DFT results

PbCeBr6 (#163) was studied in DFT-HSE06, where its calculated energy gap equals 1.8 eV.
Within r²SCAN with spin-orbit coupling in second variation, Mn4SnSb3 (P-6m2) is found to have a magnetic anisotropy energy density K calculated with the r²SCAN functional of 0.49 MJ/m³, an E_MCA per magnetic atom from r2SCAN of 0.130 meV and an orbital magnetic moment of the most magnetic atom (r2SCAN) of 0.020 μ_B.
KSbP2S6 (P21) was studied in DFT-HSE06, where its calculated Eg^dir equals 3.11 eV. Experimentally, it has an optical gap of 2.9 eV (give or take 0.1, at room temperature, by diffuse reflectance, on a powder).
brookite TiO2 was studied in DFT-r2SCAN, where its crystal density equals 4.12 g/cm3 and its cohesive energy equals 6.78 eV atom⁻¹. In experiments on it, the density is 4.14 g/cm³ (brookite). In experiments on TiO2 (phase not stated), the cohesive energy is 456 kcal/mol (total bonding energy per mole of formula units).